orthorhombic ZnBeO2 in Pna21; r²SCAN+rVV10; K0 187 GPa
tetragonal Pr2BiN in P4/nmm; r²SCAN+rVV10; K0 67 GPa
In3GaP4 in I-42m, temperature: 300; hybrid DFT (HSE06); HSE06 κph(300 K) along the crystallographic c axis from the Peierls–Boltzmann equation 44.88 W/(m·K)
trigonal Mn3Nb6O11 in P-3m1, gap: HSE06, wavelength: 589, thickness: 500; r²SCAN+U with independent particles and HSE06's gap, at long wavelengths; static refractive index in the independent-particle approximation 2.87; Δn(ω→0) in the IPA 0.106
CaSi2O5 in P-1; DFT (r2SCAN); theoretical density 3.55 g/cm3; energy above the lowest-energy combination of other phases 62 meV per atom; E_coh per atom 6.32 eV per atom
monoclinic ordered Mg0.25Zn0.75O in Cm; a calculation of effective masses (r²SCAN on HSE06's structure, without spin-orbit coupling); electron DOS mass 0.25 m_e; density of states effective mass of holes mdh 2.88 m_e; average hole effective mass 2.12 m_e; minimum interband spacing to the next-higher band over near-edge electron states 4.34 eV; smallest principal value of the conduction-band effective mass tensor 0.26 m_e; m*e along the heaviest axis 0.26 m_e
orthorhombic CuHg2AlTe4 in Pmn21; r²SCAN+rVV10; r2SCAN-BTE κl ∥ a at 300 K 1.32 W/(m·K); κ_lat,b (300 K, BTE, r2SCAN) 0.79 W/(m·K); lattice thermal conductivity along [001] at 300 K obtained by solving the BTE with r2SCAN force constants 0.98 W/(m·K); mean free path above which phonons carry half of the heat at 300 K (Boltzmann transport, r²SCAN) 36.5 nm; mean κ_lat at 300 K with no phonon–isotope scattering (r2SCAN phonon BTE) 1.03 W/(m·K); four-phonon (4ph) share of scattering among the phonons responsible for heat transport at 300 K from the Peierls–Boltzmann equation in r2SCAN 26.4 %
HfSnS3 in Pnma; HSE06+D3; V/N 22.4 Å3/atom; vs measured: volume = 23.42 Å³/atom (diffraction)
Li3CuV4O12 in C2; an optimally tuned hybrid (PBE-based, with a spin-orbit correction); computed Eg,dir − Eg,fund (OT hybrid functional) 0.05 eV
tetragonal Mg4VO5 in I4/m; derived from Berry phases for the Born charges (r²SCAN+U); max. principal BEC of V 1.84 e
tetragonal Ga4SnSb2Se in I-42m; G0W0 from r²SCAN (with r²SCAN's spin-orbit coupling added); computed minimum direct band gap (G0W0+SOC) 0.38 eV; lowest direct bandgap relative to the fundamental bandgap (one-shot GW with spin-orbit interaction) 0.00 eV
rock-salt gallium monotelluride; r²SCAN+rVV10; formation energy -0.23 eV per atom; vs measured: GaTe (C2/m): formation enthalpy = -78.8 kJ/mol, or -0.40835 eV/atom (298 K, calorimetry)